Formula  System  measured  Theory  Atomic volume [A^3/atom]
cubic strontium nickel molybdate  under biaxial strain of -2% in the (001) plane  unstrained Sr2NiMoO6 (I4/m): volume = 12.16 Å³/atom (diffraction)  DFT-PBEsol  12